DFT results

| formula | symmetry | system | experiment | theory | remark | result |
|---|---|---|---|---|---|---|
| rock-salt yttrium nitride | #225 | - | volume = 14.50 Å³/atom (diffraction) | PBEsol | - | atomic volume 14.2 A^3/atom |
| InGa5N6 | Cm | -2% biaxial strain in the (001) plane | - | PET-OMat-S (machine-learned potential) | - | atomic volume 12.1 A^3/atom |
| magnesium mercury zinc oxide (Mg₂HgZnO₄) | #99 | 57% unlike-species pairs, P4mm ordering | - | PBE | doubtful | electronic density of states near the Fermi level (within about 0.4 eV) 0.049 states/eV per atom |
| tantalum chromium molybdenum phosphide (TaCrMo₂P₄) | #25 | - | - | LAK | doubtful: it includes the strain energy of another functional's geometry | formation enthalpy -0.54 eV atom⁻¹ |
| lead titanium niobium oxide (Pb₂TiNbO₆) | #123 | at a pressure of 5 GPa | - | PBEsol | - | electronic density of states near the Fermi level (within about 0.2 eV) 0.228 states/eV per atom |
| AuInF4 | Cmmm | - | - | PET-MAD-S 1.6+D3(BJ) (machine-learned potential) | - | formation enthalpy -1.90 eV atom⁻¹ |
| molybdenum telluride (Mo₄Te₃) | #166 | - | - | LDA | - | electronic density of states near the Fermi level (within about 0.2 eV) 0.802 states/eV per atom |
| PbHfO2S | P4/mmm | at 12 GPa | - | optB86b-vdW | - | atomic volume 15.9 A^3/atom |